First-principles data

## CoRh (P-6m2)
MACE-MPA-0 (machine-learned potential) results
volume per atom: 13 Å³ per atom

## FeSi-type CoSi, (001) biaxial strain, ε = -1.5%
WC results
E_strained − E_unstrained: 6.553 meV atom⁻¹

## Sr₂TiSnO₆ (P4/mmm, No. 123), strained +6.75% in shear between [110] and [001]
PBE results
E_strained − E_unstrained: 17.19 meV atom⁻¹
tangential stress: 6.263 GPa

## Cu₄TiS₄ (I-42m, No. 121)
PBE results
calculated band gap: 1.4 eV

## CdHgSe₂ (P-4m2, No. 115), (001) biaxial strain, ε = -0.5%
SevenNet-l3i5+D3(BJ) (machine-learned potential) results
remark: without LO-TO splitting
highest phonon wavenumber at q = 0 (without LO–TO splitting): 182 cm^-1

## Ga₂AsSb (R3m, No. 160)
PBE results
remark: doubtful
density of states within about 0.2 eV of the Fermi energy: 0.025 states/eV per atom

## MnFePdNi (P4mm, No. 99), strained +1.12% in shear between [100] and [001]
PBEsol results
magnetic moment: 1.8 μ_B/atom

## sulvanite-type Cu₃TaSe₄, ε = +2.4% along [111], all other strain components zero
PBE0 results
calculated band gap: 3.3 eV
measured: unstrained Cu3TaSe4 (sulvanite, P-43m): band gap = 2.35 eV

## Pb₂SbNbO₆ (Amm2, No. 38), (001) biaxial strain, ε = +1.2%
r2SCAN results
calculated band gap: 0.7 eV

## A15 V₃As, +1.5% equibiaxial strain in (110), other strain components zero
PBEsol results
remark: without LO-TO splitting
highest phonon wavenumber at q = 0 (without LO–TO splitting): 284 cm^-1

## WMoO₆ (Pm, No. 6), -2.4% uniaxial strain parallel to [010]
GLLB-SC results
calculated smallest direct gap: 3.989 eV

## GeSi2N4 (Pm), -1% uniaxial strain along [001]
PBE results
a-axis lattice constant: 7.811 angstrom
cell length b: 2.989 angstrom
lattice parameter c: 7.734 angstrom
mass per unit volume: 3.903 g/cc
mean nearest-neighbor separation: 1.761 angstrom
d_min(Si–first shell): 1.722 angstrom

## SiSn (C222)
LDA results
calculated band gap: 0.0 eV

## Cd2TiSiO6 (Fm-3m)
PBEsol results
calculated band gap: 0.4 eV

## AlRu (Pm-3m, No. 221), lattice parameters set to HfRu values
revPBE results
elastic constant C44: 51.29 GPa
Voigt-Reuss-Hill Poisson ratio ν_VRH: 0.178
vL (polycrystal): 4.437 km s⁻¹
aggregate shear-wave velocity VS: 2.777 km s⁻¹
elastic-constant Debye temperature TD: 351.5 K

## ZnSe (P4/nmm, No. 129), (001) biaxial strain, ε = +1.5%
PBE+D3(BJ) results
calculated band gap: 1.3 eV
measured: unstrained ZnSe (F-43m): band gap = 2.7 eV (bulk)

## FeRu (Pm-3m, No. 221)
PBEsol results
remark: not the ground state; doubtful
compression modulus: 255 GPa

## WVTe₄, free-standing 2D crystal, lattice parameters set to WMoTe₄ values
PBEsol results
remark: doubtful
WF: 4.9 eV

## Cu₄AlVO₆ (F222, No. 22)
PBE results
magnetic moment: 0.0 μ_B/atom

## CdZnSSe (P3m1, No. 156), (0001) biaxial strain, ε = -1%
LDA results
volume per atom: 22 Å³ per atom

## Sr₂HfTiO₆ (Pmm2, No. 25)
PBEsol results
volume per atom: 13 Å³ per atom

## NaYAsBr (R3m, No. 160)
r2SCAN results
lowest zone-centre optic mode frequency (negative when imaginary): 65.86 cm^-1
average high-frequency dielectric constant: 5.617

## LaZn₂ (P6/mmm, No. 191)
r2SCAN results
volume per atom: 23 Å³ per atom
measured: LaZn2 (Imma): volume = 23.00 Å³/atom (diffraction)

## GeSi₄C₅ (I-4m2, No. 119)
GFN1-xTB (tight binding) results
Hill-averaged shear modulus GH: 131.7 GPa
Young's modulus E in the Hill approximation: 323.1 GPa
elastic constant C11: 396.5 GPa
elastic constant C12: 57.40 GPa
elastic constant C13: 136.0 GPa

## B₂NP (P3m1, No. 156), ε = +1% along [1-100], all other strain components zero
GFN1-xTB (tight binding) results
E_strained − E_unstrained: 1.180 meV atom⁻¹
σ (uniaxial, tension positive): 4.128 GPa

## In4SbN3 (P-43m)
LDA results
compression modulus: 102 GPa

## tetragonal rutile VO₂, +1% uniaxial strain parallel to [001]
r2SCAN+rVV10 results
density of states within about 0.2 eV of the Fermi energy: 0.451 states/eV per atom
spin polarisation in the vicinity of the Fermi level: 100 %
maximum spin magnetic moment on a single atom: 1.118 μB

## BaSrTiSnO6 (F-43m)
MACE-MPA-0 (machine-learned potential) results
Hill-averaged shear modulus GH: 93.84 GPa
Young's modulus E in the Hill approximation: 233.0 GPa
elastic constant C11: 272.6 GPa
elastic constant C12: 89.26 GPa
elastic constant C44: 95.32 GPa

## Ga2Al3P2As3 (R3m), +3% uniaxial strain along [1-100]
PBEsol results
hole effective mass mh* harmonically averaged over directions: 0.207 mₑ
E_strained − E_unstrained: 6.857 meV atom⁻¹
σ (uniaxial, tension positive): 3.427 GPa

## HgGa2S4 (Ama2), -1.2% biaxial strain in the (001) plane
r2SCAN results
distance from S to its farthest first-shell neighbor: 2.538 angstrom
out-of-plane strain ε⊥ for the (001) orientation: 1.350 %

## La₂WO₆ (P2₁2₁2₁, No. 19), +1% uniaxial strain parallel to [010]
PBEsol results
E_strained − E_unstrained: 0.500 meV atom⁻¹
σ (uniaxial, tension positive): 1.270 GPa

## fcc Co
r2SCAN results
magnetic moment: 1.8 μ_B/atom
measured: saturation moment per atom = 1.7 μB (fcc, bulk phase value)